Task: estimate the r2SCAN+U result for GdMnO3 (Pnma).
Answer: K_0 165 GPa
As measured, GdMnO3 (Pnma) has a bulk modulus of 175 GPa (orthorhombic perovskite, 300 K, synchrotron powder XRD in DAC).

Task: estimate the DFT-r2SCAN result for Ge3Nb2Ti3 (P6_3/mcm).
Answer: K_0 149 GPa

Task: estimate the r2SCAN+rVV10 result for Cs6HfS4 (P63mc).
Answer: K_0 12 GPa

Task: estimate the r2SCAN+rVV10 result for Au4Ca5 (P2_1/c).
Answer: K_0 49 GPa

Task: estimate the DFT-r2SCAN result for Te2Y3 (Pnma).
Answer: K_0 66 GPa

Q: What does r2SCAN+rVV10 give for Cl6HfNi (P-31c)?
A: The K_0 is 19 GPa.

Q: What does DFT-r2SCAN give for Lu2O2S (P-3m1)?
A: The K_0 is 137 GPa.

Task: estimate the r2SCAN+rVV10 result for GaGeTe (R-3m).
Answer: K_0 33 GPa

Q: What does DFT-r2SCAN give for L12 Mn3Sb (Pm-3m)?
A: The K_0 is 71 GPa.

Task: estimate the r2SCAN+rVV10 result for Se4SrY2 (Pnma).
Answer: K_0 56 GPa

Task: estimate the r2SCAN+rVV10 result for Bi2Mg2Yb (P-3m1).
Answer: K_0 42 GPa
As measured, it has a bulk modulus of 38 GPa (resonant ultrasound spectroscopy).

Q: What does DFT-r2SCAN give for Al5Se4Te4 (F-43m)?
A: The K_0 is 42 GPa.

Q: What does DFT-r2SCAN give for Ni5SbSc12 (Immm)?
A: The K_0 is 80 GPa.

Q: What does DFT-r2SCAN give for Ag2HgGeS4 (Pna21)?
A: The K_0 is 57 GPa.

Q: What does DFT-r2SCAN give for SrMgPd (P21/c)?
A: The K_0 is 45 GPa.

Task: estimate the DFT-r2SCAN result for AcMn2O6 (P-31m).
Answer: K_0 149 GPa